Computed values

Experimentally, unstrained La2O3 (P-3m1) has a highest zone-centre phonon of 408 cm⁻¹ (single crystal, Raman spectroscopy). Within PET-OMat-S+D3(BJ) (machine-learned potential), hexagonal La2O3 (P-3m1) (-2.4% biaxial strain in the (0001) plane) (remark: without LO-TO splitting) is found to have a top zone-centre optical mode of 443 cm⁻¹.

A two-dimensional crystal of InSe (indium monoselenide) was studied in GGA-PBEsol (remark: without LO-TO splitting), where its top zone-centre optical mode equals 228 cm⁻¹.

A two-dimensional crystal of ordered GaTe0.5Se0.5 (+1.5% uniaxial strain along a shortest lattice vector) was studied in PET-OMat-S+D3(BJ) (machine-learned potential) (remark: without LO-TO splitting), where its top zone-centre optical mode equals 286 cm⁻¹.

Li2AgP (Cmcm) was studied in GGA-PBE (remark: without LO-TO splitting), where its top zone-centre optical mode equals 401 cm⁻¹.

Experiment gives CdS (F-43m) a highest zone-centre phonon of 246 cm⁻¹ (film, 4.1 nm, 100 K, in situ resonant Raman). Within r2SCAN meta-GGA, CdS (cadmium sulfide) (F-43m) (on the lattice of CdSe) (remark: without LO-TO splitting) is found to have a top zone-centre optical mode of 176 cm⁻¹.

Within GGA-PBE, half-Heusler LuNiBi (-1% biaxial strain in the (001) plane) (remark: without LO-TO splitting) is found to have a top zone-centre optical mode of 175 cm⁻¹.

In the lab, Mg2Sn (Fm-3m) shows a highest zone-centre phonon of 221 cm⁻¹ (antifluorite, ceramic, 300 K, Raman spectroscopy). cubic magnesium stannide was studied in AM05 (remark: without LO-TO splitting), where its top zone-centre optical mode equals 236 cm⁻¹.

Within GGA-PBE, NaAuSe (Cmme) (remark: without LO-TO splitting) is found to have a top zone-centre optical mode of 268 cm⁻¹.

Within GFN1-xTB (tight binding), GeSi3C3Sn (P3m1) (remark: without LO-TO splitting) is found to have a top zone-centre optical mode of 806 cm⁻¹.

Within PET-OMAD-S (machine-learned potential), ordered Sr0.5Ca0.5F2 (R-3m) (remark: without LO-TO splitting) is found to have a top zone-centre optical mode of 321 cm⁻¹.

1T-SnSe2 (P-3m1) (+2% biaxial strain in the (0001) plane, other dimensions held) was studied in PBEsol+D3(BJ) (remark: without LO-TO splitting), where its top zone-centre optical mode equals 235 cm⁻¹.

In the lab, unstrained SiC (3-layer polytype, F-43m) shows a highest zone-centre phonon of 795 cm⁻¹ (Raman). 2H-silicon carbide (P6_3mc) (-1.5% biaxial strain in the (0001) plane) was studied in r2SCAN meta-GGA (remark: without LO-TO splitting), where its top zone-centre optical mode equals 861 cm⁻¹.

Within PET-OMat-S (machine-learned potential), CuCrS2 (R3m) (+2% biaxial strain in the (0001) plane) (remark: without LO-TO splitting) is found to have a top zone-centre optical mode of 386 cm⁻¹.

As measured, unstrained BaF2 (fluorite, Fm-3m) has a highest zone-centre phonon of 240.9 cm⁻¹ (single crystal, 300 K, Raman spectroscopy). Within r2SCAN+rVV10, BaF2 (barium fluoride) (Fm-3m) (on the lattice of SrF2) (remark: without LO-TO splitting) is found to have a top zone-centre optical mode of 362 cm⁻¹.

As measured, unstrained HgSe (F-43m) has a highest zone-centre phonon of 132 cm⁻¹ (far-infrared reflectivity). cinnabar-type mercury selenide (P3_121) (+4.5% biaxial strain in the (10-10) plane, other dimensions held) was studied in GGA-PBEsol (remark: without LO-TO splitting), where its top zone-centre optical mode equals 217 cm⁻¹.

Within GGA-PBEsol, tetragonal YC2 (I4/mmm) (remark: without LO-TO splitting) is found to have a top zone-centre optical mode of 1639 cm⁻¹.

CdSnBr6 (R3) was studied in PET-OMAD-S+D3(BJ) (machine-learned potential) (remark: without LO-TO splitting), where its top zone-centre optical mode equals 215 cm⁻¹.

Within DFT-LDA, luzonite-type Al0.25Ga0.75As (remark: without LO-TO splitting) is found to have a top zone-centre optical mode of 362 cm⁻¹.

Experimentally, GaN (F-43m) has a highest zone-centre phonon of 552 cm⁻¹. zinc-blende gallium nitride was studied in GGA-PBE (remark: without LO-TO splitting), where its top zone-centre optical mode equals 517 cm⁻¹.

CaPd2As2 (I4/mmm) (-4.5% biaxial strain in the (001) plane, other dimensions held) was studied in PET-OMat-S (machine-learned potential) (remark: without LO-TO splitting), where its top zone-centre optical mode equals 281 cm⁻¹.

Within PET-MAD-S 1.6 (machine-learned potential), ZrN (P63/mmc) (-1% biaxial strain in the (11-20) plane) (remark: without LO-TO splitting) is found to have a top zone-centre optical mode of 649 cm⁻¹.

Within r2SCAN meta-GGA, ordered Ga0.5Al0.5P (P3m1) (+1.6% uniaxial strain along [0001]) (remark: without LO-TO splitting) is found to have a top zone-centre optical mode of 437 cm⁻¹.

Li2MnN2 (P-3m1) (-0.75% uniaxial strain along [1-100]) was studied in PET-OMat-S (machine-learned potential) (remark: without LO-TO splitting), where its top zone-centre optical mode equals 674 cm⁻¹.

CsCl-type TiRu (-1.6% biaxial strain in the (001) plane) was studied in PET-OMAD-S (machine-learned potential) (remark: without LO-TO splitting), where its top zone-centre optical mode equals 229 cm⁻¹.